Relaxed structures from a DFT study of Al on C's site in Si2CN4 (Aea2)

They can include metastable forms and reference structures, such as a clean host or a free molecule. Learned potentials proposed many of the starting structures, and made any amorphous part.

A periodic cell (AlC11N48Si24, charge -3), relaxed in r2SCAN with forces of up to 0.16 eV/Å left:
84
Lattice="10.9346 0 0 5.4673 -6.963 -7.2743 5.4673 6.963 -7.2743" pbc="T T T"
C 16.406 -0.006 -14.367
Al 11.724 -0.046 -13.537
C 13.298 0.055 -12.254
N 19.335 -1.244 -11.921
C 19.122 -0.059 -11.912
N 13.952 -1.015 -11.804
N 18.883 1.121 -11.82
N 13.631 1.263 -11.788
Si 11.454 2.842 -9.752
Si 7.643 -4.123 -9.696
Si 13.158 -4.128 -9.736
Si 10.416 -2.849 -9.748
Si 15.864 -2.811 -9.709
Si 16.918 2.802 -9.707
Si 8.704 4.128 -9.719
Si 14.211 4.141 -9.695
N 10.782 -1.2 -9.587
C 10.936 -0.001 -9.589
C 16.425 -0.017 -9.46
N 11.068 1.197 -9.532
N 16.668 1.16 -9.46
N 16.231 -1.2 -9.365
N 11.641 -3.778 -8.957
N 17.088 -3.753 -8.952
N 8.905 -3.172 -8.972
N 14.356 -3.182 -8.953
N 7.493 3.187 -8.957
N 12.946 3.2 -8.961
N 10.215 3.767 -8.963
N 15.689 3.704 -8.941
Si 11.479 -4.15 -7.285
Si 8.761 -2.79 -7.293
Si 14.182 -2.813 -7.285
Si 7.688 2.803 -7.279
Si 13.087 2.797 -7.298
Si 10.36 4.143 -7.287
Si 5.957 -4.112 -7.219
N 8.422 1.274 -7.152
Si 15.945 4.034 -7.221
N 11.064 -5.77 -7.057
N 13.514 -1.26 -7.094
N 8.54 -1.129 -7.086
C 13.461 -0.056 -7.119
C 8.452 0.069 -7.143
N 13.364 1.143 -7.083
N 10.834 5.758 -7.102
N 5.464 -5.557 -6.752
N 5.614 5.401 -6.708
N 15.718 -2.914 -6.559
N 6.125 2.761 -6.569
N 13.006 -3.857 -6.537
N 7.512 -3.621 -6.534
N 10.276 -3.171 -6.535
N 11.577 3.174 -6.531
N 14.35 3.644 -6.541
N 8.841 3.866 -6.543
Si 7.673 -4.162 -4.885
Si 13.124 -4.207 -4.858
Si 4.9 -2.778 -4.863
Si 6.053 2.746 -4.857
Si 14.226 4.078 -4.9
Si 8.681 4.355 -4.859
Si 10.396 -2.819 -4.848
Si 11.423 2.854 -4.842
N 10.852 -1.192 -4.623
C 10.952 0.011 -4.626
N 11.066 1.211 -4.577
N 5.09 -1.145 -4.441
C 5.463 -0.001 -4.428
N 5.827 1.143 -4.322
N 11.614 -3.799 -4.113
N 6.157 -3.674 -4.111
N 3.4 -3.237 -4.112
N 8.871 -3.087 -4.115
N 7.524 3.245 -4.116
N 12.961 3.18 -4.11
N 4.769 3.66 -4.116
N 10.219 3.829 -4.116
N 2.876 -1.192 -2.231
C 2.725 0.005 -2.235
C 8.242 0.01 -2.179
N 2.59 1.203 -2.196
N 8.071 1.203 -2.223
N 8.392 -1.185 -2.1

A periodic cell (AlC11N48Si24, charge -2, atomic moments summing to 0.6 μB), relaxed in r2SCAN with forces of up to 0.17 eV/Å left:
84
Lattice="10.9346 0 0 5.4673 -6.963 -7.2743 5.4673 6.963 -7.2743" pbc="T T T"
C 16.395 0 -14.359
Al 11.667 -0.042 -13.595
C 13.386 0.049 -12.193
N 19.352 -1.244 -11.913
C 19.123 -0.061 -11.909
N 13.908 -1.064 -11.842
N 18.872 1.117 -11.824
N 13.556 1.274 -11.845
Si 10.419 -2.851 -9.752
Si 7.649 -4.129 -9.694
Si 13.159 -4.134 -9.725
Si 15.866 -2.815 -9.704
Si 11.453 2.846 -9.747
Si 16.924 2.808 -9.71
Si 8.703 4.127 -9.718
Si 14.216 4.141 -9.686
N 10.794 -1.201 -9.595
C 10.94 -0.002 -9.599
N 11.079 1.197 -9.559
C 16.414 -0.012 -9.475
N 16.639 1.168 -9.478
N 16.212 -1.195 -9.397
N 11.642 -3.78 -8.958
N 8.909 -3.173 -8.973
N 14.355 -3.174 -8.956
N 7.496 3.178 -8.957
N 12.951 3.193 -8.964
N 10.217 3.769 -8.96
N 17.09 -3.752 -8.947
N 15.696 3.708 -8.938
Si 11.483 -4.149 -7.285
Si 8.775 -2.781 -7.299
Si 14.176 -2.801 -7.286
Si 7.687 2.787 -7.284
Si 13.096 2.801 -7.295
Si 10.367 4.146 -7.287
Si 5.957 -4.08 -7.218
N 8.434 1.271 -7.151
Si 15.956 4.015 -7.222
N 13.513 -1.252 -7.091
N 8.527 -1.131 -7.08
C 13.465 -0.048 -7.11
C 8.454 0.067 -7.141
N 13.373 1.151 -7.073
N 10.81 5.765 -7.079
N 11.05 -5.764 -7.046
N 5.471 -5.515 -6.696
N 5.668 5.381 -6.729
N 15.719 -2.897 -6.562
N 6.127 2.75 -6.565
N 13.011 -3.857 -6.539
N 7.518 -3.615 -6.538
N 10.282 -3.166 -6.537
N 11.585 3.181 -6.531
N 14.359 3.659 -6.542
N 8.841 3.856 -6.542
Si 13.126 -4.21 -4.861
Si 7.653 -4.094 -4.893
Si 4.888 -2.767 -4.861
Si 10.406 -2.813 -4.852
Si 6.048 2.728 -4.855
Si 14.227 4.078 -4.894
Si 8.695 4.275 -4.868
Si 11.433 2.849 -4.846
N 10.825 -1.185 -4.609
C 10.935 0.016 -4.618
N 11.051 1.217 -4.572
N 5.074 -1.142 -4.428
C 5.462 -0.004 -4.414
N 5.842 1.134 -4.306
N 11.617 -3.794 -4.115
N 6.158 -3.662 -4.112
N 3.402 -3.244 -4.11
N 8.884 -3.121 -4.106
N 7.523 3.239 -4.113
N 12.963 3.177 -4.107
N 4.774 3.656 -4.12
N 10.223 3.833 -4.118
N 2.866 -1.198 -2.223
C 2.717 -0.001 -2.228
C 8.249 0.009 -2.186
N 2.579 1.197 -2.178
N 8.086 1.203 -2.218
N 8.397 -1.187 -2.115

A periodic cell (AlC11N48Si24, charge -2, atomic moments summing to 0.6 μB), relaxed in r2SCAN with forces of up to 0.29 eV/Å left:
84
Lattice="10.9346 0 0 5.4673 -6.963 -7.2743 5.4673 6.963 -7.2743" pbc="T T T"
C 16.361 0.021 -14.306
N 19.355 -1.174 -11.911
C 13.628 0.031 -11.885
C 19.181 0.019 -11.92
N 13.483 1.229 -11.899
N 13.797 -1.161 -11.807
N 18.983 1.207 -11.85
Si 13.121 -4.178 -9.7
Si 7.641 -4.104 -9.694
Si 10.405 -2.823 -9.728
Si 15.816 -2.774 -9.708
Si 16.954 2.787 -9.717
Si 11.408 2.854 -9.71
Si 14.212 4.099 -9.68
Si 8.667 4.258 -9.677
N 10.8 -1.185 -9.505
C 10.924 0.015 -9.512
C 16.362 0.004 -9.508
N 16.817 1.116 -9.523
N 11.052 1.215 -9.457
N 15.902 -1.107 -9.443
N 17.115 -3.561 -8.96
N 8.9 -3.144 -8.96
N 12.923 3.206 -8.955
N 11.616 -3.778 -8.944
N 14.334 -3.227 -8.949
N 7.496 3.205 -8.95
N 15.662 3.581 -8.946
N 10.201 3.824 -8.949
Si 5.926 -4.082 -7.296
Si 11.453 -4.127 -7.269
Si 8.724 -2.788 -7.286
Si 14.167 -2.803 -7.287
Si 7.662 2.787 -7.284
Si 13.105 2.836 -7.28
Si 15.977 3.997 -7.256
Si 10.351 4.166 -7.272
N 8.385 1.249 -7.168
N 5.416 -5.588 -7.093
N 13.597 -1.211 -7.122
C 8.367 0.046 -7.123
C 13.53 -0.008 -7.111
N 13.431 1.193 -7.052
N 11.042 -5.746 -7.001
N 8.386 -1.156 -7.023
N 5.834 5.35 -6.954
N 10.749 5.788 -6.99
N 12.973 -3.796 -6.525
N 7.482 -3.684 -6.533
N 10.243 -3.147 -6.525
N 15.694 -2.971 -6.536
N 6.108 2.738 -6.532
N 11.585 3.205 -6.528
N 14.369 3.733 -6.547
N 8.831 3.826 -6.521
Si 7.617 -4.104 -4.886
Si 14.226 4.146 -4.892
Si 8.685 4.18 -4.852
Si 13.134 -4.135 -4.847
Si 4.889 -2.772 -4.847
Si 10.378 -2.802 -4.843
Si 5.997 2.726 -4.828
Si 11.453 2.866 -4.844
N 10.753 -1.166 -4.582
C 10.915 0.031 -4.609
N 11.068 1.228 -4.583
N 5.304 -1.184 -4.478
C 5.467 0.002 -4.393
N 5.654 1.181 -4.227
N 6.11 -3.758 -4.109
N 11.603 -3.779 -4.116
N 8.855 -3.161 -4.103
N 3.377 -3.129 -4.089
N 7.509 3.17 -4.1
N 12.969 3.233 -4.115
N 4.786 3.756 -4.122
N 10.217 3.83 -4.115
N 2.895 -1.092 -2.163
C 8.24 -0.032 -2.165
N 7.972 1.142 -2.188
N 2.54 1.245 -2.214
N 8.512 -1.208 -2.098
C 2.339 0.026 -1.893
Al 0.667 -0.081 -0.345

A periodic cell (AlC11N48Si24, charge -3), relaxed in r2SCAN with forces of up to 0.22 eV/Å left:
84
Lattice="10.9346 0 0 5.4673 -6.963 -7.2743 5.4673 6.963 -7.2743" pbc="T T T"
C 16.435 -0.045 -14.329
Al 10.541 0.171 -13.381
C 19.776 0.063 -12.215
N 19.293 -1.127 -11.861
N 19.123 1.162 -11.878
N 13.977 -1.222 -11.759
C 13.727 -0.037 -11.75
N 13.52 1.145 -11.642
Si 10.435 -2.824 -9.756
Si 14.156 4.009 -9.803
Si 13.127 -4.222 -9.734
Si 7.705 -4.109 -9.698
Si 15.88 -2.909 -9.698
Si 11.409 2.824 -9.72
Si 16.904 2.764 -9.722
Si 8.685 4.172 -9.71
N 10.975 -1.226 -9.539
C 16.447 -0.082 -9.466
C 10.97 -0.017 -9.53
N 10.996 1.187 -9.46
N 16.239 -1.274 -9.442
N 16.645 1.104 -9.401
N 11.614 -3.846 -8.982
N 14.351 -3.263 -8.975
N 8.914 -3.096 -8.978
N 12.921 3.128 -8.959
N 7.468 3.215 -8.96
N 15.642 3.677 -8.996
N 17.095 -3.866 -8.923
N 10.194 3.774 -8.939
Si 11.472 -4.182 -7.293
Si 14.151 -2.858 -7.308
Si 8.843 -2.655 -7.31
Si 13.128 2.795 -7.286
Si 7.618 2.899 -7.281
Si 10.401 4.113 -7.267
Si 15.837 4.264 -7.331
Si 6.087 -4.019 -7.18
N 13.628 -1.252 -7.152
N 8.855 -0.961 -7.22
N 16.254 5.811 -7.184
C 13.57 -0.048 -7.119
C 8.424 0.158 -7.119
N 11.035 -5.805 -7.048
N 13.494 1.152 -7.037
N 8.037 1.288 -6.963
N 10.889 5.714 -7.024
N 12.982 -3.858 -6.553
N 15.672 -3.061 -6.56
N 6.104 3.171 -6.562
N 14.325 3.74 -6.553
N 7.535 -3.343 -6.532
N 10.289 -3.194 -6.55
N 11.586 3.09 -6.528
N 8.869 3.842 -6.525
N 6.209 -5.378 -6.211
Si 7.406 -4.349 -5.074
Si 13.176 -4.278 -4.851
Si 4.856 -2.792 -4.851
Si 5.979 2.835 -4.902
Si 14.192 4.256 -4.895
Si 10.337 -2.949 -4.839
Si 11.508 2.736 -4.84
Si 8.752 4.117 -4.833
N 10.695 -1.282 -4.557
N 5.18 -1.151 -4.591
C 10.958 -0.107 -4.593
C 5.424 0.025 -4.624
N 11.226 1.078 -4.58
N 5.667 1.203 -4.59
N 8.813 -3.344 -4.178
N 11.607 -3.884 -4.131
N 6.089 -3.705 -4.075
N 3.335 -3.101 -4.112
N 7.505 3.162 -4.126
N 12.997 3.19 -4.104
N 10.246 3.656 -4.094
N 4.774 3.758 -4.128
N 8.26 -1.293 -2.342
C 8.154 -0.098 -2.3
C 2.801 0.046 -2.161
N 8.032 1.109 -2.221
N 2.725 1.251 -2.16
N 2.925 -1.152 -2.12

A periodic cell (AlC11N48Si24, charge -1), relaxed in r2SCAN with forces of up to 0.20 eV/Å left:
84
Lattice="10.9346 0 0 5.4673 -6.963 -7.2743 5.4673 6.963 -7.2743" pbc="T T T"
C 16.388 -0.036 -14.327
Al 11.969 -0.21 -13.561
N 13.469 -1.081 -12.286
C 19.121 -0.035 -11.878
N 19.282 -1.228 -11.83
N 18.956 1.161 -11.845
C 13.663 0.03 -11.707
N 13.634 1.168 -11.364
Si 10.416 -2.861 -9.763
Si 14.147 4.054 -9.759
Si 13.12 -4.201 -9.736
Si 7.674 -4.13 -9.704
Si 15.856 -2.86 -9.674
N 10.961 -1.256 -9.661
Si 11.435 2.776 -9.722
Si 16.881 2.814 -9.705
Si 8.704 4.137 -9.715
C 10.964 -0.05 -9.571
N 10.985 1.151 -9.455
N 16.219 -1.233 -9.366
C 16.409 -0.037 -9.433
N 16.601 1.15 -9.448
N 11.601 -3.851 -8.976
N 14.332 -3.236 -8.965
N 8.889 -3.115 -8.984
N 12.939 3.102 -8.952
N 7.47 3.194 -8.971
N 10.214 3.749 -8.966
N 15.651 3.749 -8.969
N 17.081 -3.865 -8.919
Si 11.441 -4.177 -7.291
Si 14.193 -2.907 -7.28
Si 8.838 -2.587 -7.329
N 9.019 -0.9 -7.348
Si 7.6 2.844 -7.294
Si 13.104 2.761 -7.277
Si 10.385 4.109 -7.299
Si 15.846 4.253 -7.286
Si 6.203 -4.02 -7.172
C 8.479 0.164 -7.176
N 11.018 -5.797 -7.015
N 13.833 -1.267 -7.025
C 13.638 -0.074 -7.037
N 13.441 1.117 -6.992
N 7.975 1.237 -6.963
N 10.813 5.725 -7.021
N 5.295 5.811 -7.015
N 6.089 3.131 -6.56
N 14.304 3.747 -6.55
N 8.848 3.805 -6.565
N 12.962 -3.859 -6.539
N 15.681 -3.308 -6.526
N 10.268 -3.176 -6.549
N 7.495 -3.104 -6.479
N 11.566 3.116 -6.531
N 6.747 -5.4 -6.268
Si 7.562 -4.225 -5.039
Si 13.101 -4.182 -4.851
Si 4.905 -2.871 -4.863
Si 10.35 -2.853 -4.856
Si 5.965 2.774 -4.9
Si 14.16 4.109 -4.888
Si 8.648 4.192 -4.909
Si 11.39 2.819 -4.845
N 5.215 -1.219 -4.685
C 5.463 -0.042 -4.659
N 10.722 -1.199 -4.589
C 10.843 0.001 -4.584
N 5.706 1.138 -4.576
N 10.958 1.209 -4.522
N 8.849 -3.275 -4.155
N 6.133 -3.785 -4.092
N 11.588 -3.811 -4.114
N 3.378 -3.194 -4.113
N 7.467 3.222 -4.12
N 12.911 3.183 -4.104
N 4.721 3.682 -4.132
N 10.179 3.878 -4.121
N 8.226 -1.274 -2.274
C 8.141 -0.073 -2.287
N 8.035 1.134 -2.264
N 2.933 -1.181 -2.153
C 2.797 0.017 -2.232
N 2.683 1.217 -2.244

A periodic cell (AlC11N48Si24, charge -2, atomic moments summing to 0.6 μB), relaxed in r2SCAN with forces of up to 0.21 eV/Å left:
84
Lattice="10.9346 0 0 5.4673 -6.963 -7.2743 5.4673 6.963 -7.2743" pbc="T T T"
C 16.445 -0.048 -14.321
Al 10.58 0.2 -13.435
C 19.628 0.022 -12.158
N 19.282 -1.175 -11.867
N 19.177 1.189 -11.925
N 13.983 -1.215 -11.775
C 13.737 -0.03 -11.766
N 13.53 1.152 -11.661
Si 14.158 4.018 -9.799
Si 13.13 -4.223 -9.737
Si 7.706 -4.117 -9.681
Si 15.88 -2.916 -9.7
Si 10.44 -2.818 -9.749
Si 11.416 2.837 -9.723
Si 16.907 2.756 -9.714
Si 8.689 4.169 -9.702
N 10.966 -1.216 -9.55
N 16.253 -1.282 -9.453
C 16.454 -0.09 -9.469
C 10.969 -0.007 -9.54
N 10.989 1.198 -9.489
N 16.663 1.096 -9.413
N 11.616 -3.842 -8.983
N 14.352 -3.261 -8.978
N 8.915 -3.087 -8.98
N 12.927 3.128 -8.958
N 7.475 3.2 -8.962
N 15.649 3.673 -8.993
N 17.096 -3.868 -8.921
N 10.198 3.78 -8.941
Si 11.476 -4.185 -7.298
Si 14.161 -2.845 -7.318
Si 8.848 -2.655 -7.306
Si 13.117 2.78 -7.289
Si 7.622 2.891 -7.278
Si 10.403 4.112 -7.267
Si 15.821 4.244 -7.33
Si 6.082 -3.999 -7.181
N 13.614 -1.255 -7.152
N 8.85 -0.965 -7.205
N 16.156 5.818 -7.191
C 13.567 -0.051 -7.12
C 8.41 0.151 -7.104
N 11.063 -5.809 -7.033
N 13.503 1.149 -7.037
N 8.008 1.276 -6.951
N 10.894 5.712 -7.008
N 12.994 -3.856 -6.554
N 10.298 -3.197 -6.551
N 15.679 -3.037 -6.558
N 6.109 3.199 -6.562
N 7.545 -3.364 -6.534
N 11.582 3.081 -6.528
N 14.32 3.724 -6.544
N 8.871 3.836 -6.527
N 6.186 -5.354 -6.203
Si 7.434 -4.322 -5.051
Si 13.167 -4.217 -4.865
Si 4.87 -2.768 -4.852
Si 5.986 2.846 -4.903
Si 14.193 4.174 -4.89
Si 10.345 -2.951 -4.842
Si 11.497 2.719 -4.843
Si 8.755 4.12 -4.835
N 5.16 -1.13 -4.577
C 10.977 -0.121 -4.583
C 5.406 0.046 -4.62
N 11.232 1.065 -4.575
N 5.644 1.224 -4.595
N 10.733 -1.301 -4.54
N 8.825 -3.339 -4.173
N 11.612 -3.909 -4.133
N 6.103 -3.68 -4.075
N 3.349 -3.118 -4.11
N 7.504 3.17 -4.125
N 12.987 3.18 -4.092
N 10.247 3.649 -4.095
N 4.775 3.777 -4.13
N 8.265 -1.292 -2.339
C 8.157 -0.096 -2.301
C 2.797 0.04 -2.16
N 8.034 1.11 -2.219
N 2.907 -1.16 -2.125
N 2.728 1.245 -2.149

A periodic cell (AlC11N48Si24, charge -2, atomic moments summing to 0.6 μB), relaxed in r2SCAN with forces of up to 0.25 eV/Å left:
84
Lattice="10.9346 0 0 5.4673 -6.963 -7.2743 5.4673 6.963 -7.2743" pbc="T T T"
C 16.363 0.025 -14.329
Al 10.28 -0.203 -13.568
N 19.806 -0.952 -12.375
N 13.932 -1.156 -11.817
C 13.69 0.026 -11.85
N 18.835 1.129 -11.752
N 13.469 1.211 -11.794
C 18.999 -0.11 -11.728
Si 7.674 -4.092 -9.723
Si 13.155 -4.147 -9.701
Si 15.898 -2.87 -9.681
Si 10.418 -2.823 -9.723
Si 16.946 2.779 -9.739
Si 11.444 2.864 -9.73
Si 8.698 4.15 -9.72
Si 14.23 4.114 -9.693
N 10.755 -1.171 -9.507
C 16.46 -0.056 -9.514
C 10.902 0.028 -9.538
N 16.623 1.135 -9.527
N 11.047 1.225 -9.52
N 16.276 -1.245 -9.43
N 7.513 3.157 -8.958
N 12.958 3.189 -8.969
N 15.703 3.652 -8.964
N 10.224 3.816 -8.956
N 11.643 -3.762 -8.947
N 17.097 -3.846 -8.928
N 8.909 -3.169 -8.946
N 14.372 -3.195 -8.947
Si 11.481 -4.123 -7.27
Si 8.717 -2.841 -7.268
Si 14.197 -2.805 -7.272
Si 7.705 2.749 -7.289
Si 13.13 2.809 -7.298
Si 15.991 4.02 -7.269
Si 10.379 4.162 -7.281
Si 5.883 -4.202 -7.19
N 8.381 1.188 -7.15
N 13.537 -1.247 -7.111
C 8.334 -0.017 -7.096
C 13.492 -0.043 -7.126
N 13.397 1.157 -7.093
N 11.035 -5.741 -7.04
N 8.314 -1.219 -6.985
N 10.745 5.792 -7.019
N 5.708 5.439 -6.914
N 5.176 -5.521 -6.606
N 15.758 -2.865 -6.572
N 6.158 2.794 -6.553
N 14.404 3.648 -6.559
N 7.506 -3.81 -6.54
N 13.009 -3.838 -6.53
N 10.262 -3.142 -6.53
N 11.622 3.217 -6.538
N 8.87 3.797 -6.524
Si 14.307 4.248 -4.957
Si 7.645 -4.126 -4.866
Si 4.899 -2.77 -4.867
Si 11.527 2.896 -4.851
Si 13.147 -4.234 -4.848
Si 10.407 -2.777 -4.85
Si 6.031 2.75 -4.846
Si 8.737 4.166 -4.85
N 10.721 -1.117 -4.617
C 11.022 0.053 -4.624
N 11.33 1.223 -4.586
N 5.129 -1.155 -4.399
C 5.44 0.006 -4.407
N 5.743 1.169 -4.313
N 6.159 -3.687 -4.106
N 11.63 -3.742 -4.123
N 3.415 -3.228 -4.108
N 8.885 -3.155 -4.116
N 7.529 3.2 -4.099
N 13.002 3.419 -4.102
N 4.809 3.744 -4.113
N 10.244 3.758 -4.099
N 2.66 1.231 -2.367
C 2.737 0.026 -2.311
N 2.84 -1.176 -2.241
C 8.24 -0.013 -2.191
N 8.04 1.177 -2.202
N 8.43 -1.203 -2.126

A periodic cell (AlC23N96Si48, charge -2, atomic moments summing to 0.6 μB), relaxed in r2SCAN:
168
Lattice="0 -13.9259 0 0 0 -14.5487 10.9346 -6.963 -7.2743" pbc="T T T"
N 10.916 -19.456 -21.243
N 10.243 -16.835 -21.109
Si 8.789 -9.841 -19.455
Si 7.656 -18.148 -19.412
Si 10.351 -16.694 -19.409
N 8.444 -8.206 -19.187
C 8.194 -7.028 -19.182
N 7.913 -5.857 -19.091
N 10.524 -15.071 -18.959
C 10.927 -13.937 -18.948
N 8.867 -17.189 -18.654
N 7.522 -10.752 -18.668
N 10.26 -10.27 -18.668
Si 8.708 -16.783 -16.993
Si 7.688 -11.12 -16.998
Si 4.949 -9.796 -16.99
Si 10.423 -9.807 -17.026
Si 5.978 -4.154 -16.98
C 8.181 -13.956 -16.768
N 10.768 -8.157 -16.827
C 5.475 -6.974 -16.758
N 8.3 -15.156 -16.735
N 8.055 -12.755 -16.74
N 5.359 -8.174 -16.746
N 5.597 -5.777 -16.712
N 7.494 -17.741 -16.225
N 10.22 -17.124 -16.228
N 6.173 -10.76 -16.24
N 8.913 -10.159 -16.244
N 3.437 -10.128 -16.24
N 4.773 -3.171 -16.237
Si 4.909 -16.731 -14.559
Si 10.379 -16.749 -14.561
Si 6.016 -11.102 -14.558
Si 8.754 -9.79 -14.572
Si 3.29 -9.742 -14.564
Si 2.241 -4.18 -14.558
Si 7.64 -18.075 -14.547
Si 0.48 -11.056 -14.484
C 2.981 -6.899 -14.407
N 2.992 -5.695 -14.43
N 5.355 -15.115 -14.329
N 10.743 -15.113 -14.312
C 5.493 -13.919 -14.33
C 10.932 -13.922 -14.341
N 5.653 -12.725 -14.283
N 8.386 -8.158 -14.322
N 3.02 -8.099 -14.337
C 8.2 -6.967 -14.326
N 8.017 -5.776 -14.271
N 0.258 -1.604 -14.032
N 6.125 -17.709 -13.807
N 8.868 -17.11 -13.805
N 7.535 -10.744 -13.81
N 2.043 -10.599 -13.811
N 4.808 -10.128 -13.816
N 10.264 -10.143 -13.812
N 0.679 -4.232 -13.841
N 3.386 -3.101 -13.82
Al 0.745 -13.976 -13.602
C 2.449 -13.88 -12.185
Si 2.177 -11.071 -12.167
Si 8.716 -16.751 -12.126
Si 7.677 -11.093 -12.126
Si 4.933 -9.764 -12.138
Si 10.414 -9.789 -12.13
Si 0.595 -4.25 -12.129
Si 5.957 -4.114 -12.127
Si 3.231 -2.681 -12.148
N 8.351 -15.117 -11.881
C 8.192 -13.922 -11.899
N 8.037 -12.727 -11.862
N 10.787 -8.16 -11.882
N 5.341 -8.139 -11.882
C 5.456 -6.938 -11.896
N 2.974 -14.989 -11.829
N 2.612 -12.658 -11.826
N 5.579 -5.739 -11.85
N 0.385 -5.838 -11.563
N 7.49 -17.71 -11.388
N 10.229 -17.115 -11.379
N 6.158 -10.728 -11.392
N 0.689 -10.623 -11.379
N 3.418 -10.091 -11.393
N 8.902 -10.139 -11.377
N 2.069 -3.725 -11.389
N 4.763 -3.12 -11.394
Si 7.655 -18.1 -9.714
Si 10.385 -16.77 -9.689
Si 4.944 -16.71 -9.719
Si 0.526 -11.082 -9.742
Si 5.988 -11.089 -9.719
Si 3.254 -9.754 -9.722
Si 8.769 -9.812 -9.676
Si 2.234 -4.103 -9.727
C 0.004 -13.924 -9.566
C 5.468 -13.906 -9.472
N 0.163 -12.728 -9.522
N 5.596 -12.708 -9.454
C 8.216 -6.994 -9.468
C 2.768 -6.922 -9.466
N 7.987 -5.81 -9.496
N 5.359 -15.104 -9.408
N 10.671 -15.126 -9.447
N 8.418 -8.18 -9.412
N 2.887 -8.123 -9.425
N 2.657 -5.721 -9.434
N 6.141 -17.718 -8.969
N 8.871 -17.148 -8.958
N 7.5 -10.751 -8.967
N 2.029 -10.715 -8.96
N 4.771 -10.12 -8.963
N 0.718 -3.764 -8.96
N 3.433 -3.129 -8.958
N 10.248 -10.255 -8.945
Si 8.698 -16.745 -7.286
Si 2.185 -11.089 -7.293
Si 7.666 -11.139 -7.298
Si 4.928 -9.783 -7.285
Si 5.998 -4.152 -7.293
Si 0.555 -4.135 -7.295
Si 3.284 -2.8 -7.283
Si 10.52 -9.928 -7.23
N 8.052 -15.187 -7.114
C 8.022 -13.983 -7.115
N 7.952 -12.782 -7.063
N 2.905 -15.104 -6.989
C 2.726 -13.913 -7.047
N 2.542 -12.722 -7.037
N 5.293 -8.16 -6.995
C 5.434 -6.964 -7.048
N 0.184 -5.768 -7.037
N 5.561 -5.766 -7.037
N 8.92 -10.262 -6.55
N 7.523 -17.787 -6.538
N 0.675 -10.731 -6.529
N 6.15 -10.747 -6.544
N 3.412 -10.145 -6.53
N 2.066 -3.776 -6.542
N 4.795 -3.166 -6.533
Si 4.949 -16.749 -4.855
Si 0.525 -11.101 -4.85
Si 6.011 -11.106 -4.868
Si 3.262 -9.79 -4.851
Si 2.218 -4.137 -4.867
N 5.329 -15.124 -4.582
C 0.009 -13.929 -4.629
C 5.481 -13.93 -4.622
N 0.169 -12.734 -4.605
N 5.628 -12.733 -4.6
N 2.902 -8.157 -4.588
C 2.754 -6.961 -4.633
N 2.608 -5.765 -4.624
N 6.146 -17.732 -4.107
N 2.037 -10.742 -4.098
N 4.783 -10.151 -4.117
N 0.704 -3.789 -4.122
N 3.428 -3.17 -4.114
Si 2.182 -11.085 -2.403
Si 0.555 -4.169 -2.44
Si 3.256 -2.808 -2.434
N 0.288 -5.823 -2.256
N 2.922 -15.097 -2.211
C 2.741 -13.906 -2.208
N 2.583 -12.712 -2.157
C 0.011 -6.993 -2.234
N 0.689 -10.71 -1.663
N 2.054 -3.779 -1.688
